SrCN2 (strontium cyanamide) [C2/m, No. 12]; r2SCANh; volume per atom: 16.5 Å3/atom; vs expt.: SrCN2 (R-3m): volume 17.12 Å³/atom (293 K, diffraction)
DyFe4Te4 [Cmmm, No. 65]; r2SCAN; volume per atom: 23.4 Å3/atom
BiIn2S4 [Imma]; r2SCAN+rVV10; volume per atom: 25.6 Å3/atom
NF3 (nitrogen(III) fluoride) [Pa-3, No. 205]; r2SCAN+rVV10; volume per atom: 13.7 Å3/atom
Bi2MoO6 [Pca21, No. 29]; r2SCAN; volume per atom: 13.9 Å3/atom; vs expt.: volume 13.59 Å³/atom (diffraction)
ordered Mg0.2Zn0.8Se [P3m1, No. 156]; HSE06; volume per atom: 23.8 Å3/atom
CaInGaO4 [Pnma, No. 62]; HSE06; volume per atom: 11.3 Å3/atom
LiPd3H4 [Pbam, No. 55]; r2SCAN; volume per atom: 9.2 Å3/atom
Ge9Te [Cmc21, No. 36]; rev-vdW-DF2; volume per atom: 25.2 Å3/atom
AcAuO2 [R-3m, No. 166]; r2SCANh; volume per atom: 21.1 Å3/atom
NbW3 [Pm-3n]; r2SCAN; volume per atom: 16.7 Å3/atom
Li4AsSe4I [I-4, No. 82], spin-unpolarized; r2SCAN; volume per atom: 25.3 Å3/atom
Al2WN3 [P3m1]; r2SCAN; volume per atom: 10.5 Å3/atom
alpha-hafnium tungstate; r2SCAN; volume per atom: 17.5 Å3/atom
Bi2Rh2O7 pyrochlore; r2SCAN; volume per atom: 12.3 Å3/atom
LaCuO2 [Pa-3, No. 205]; r2SCAN+U; volume per atom: 14.8 Å3/atom; vs expt.: LaCuO2 (R-3m): volume 18.10 Å³/atom (diffraction)
GaBCH3F3 [P-3m1, No. 164]; r2SCAN+D4; volume per atom: 14.2 Å3/atom
Co2Ni6Zn [Immm, No. 71]; r2SCAN; volume per atom: 10.8 Å3/atom
BeSiF6 [R-3, No. 148]; r2SCAN; volume per atom: 9.2 Å3/atom
Fe5Co7Si4 [P-43m]; r2SCAN; volume per atom: 10.9 Å3/atom
Tb2PS [R-3m, No. 166]; r2SCAN; volume per atom: 22.2 Å3/atom
PdRh3Mo2O12 [Cmm2, No. 35]; r2SCAN+U; volume per atom: 10.8 Å3/atom
Cu3Co2AlO6 [P-3m1, No. 164]; r2SCAN+U; volume per atom: 9.9 Å3/atom
La4O4(Se2)(SeO3) [P-1]; r2SCAN; volume per atom: 18.5 Å3/atom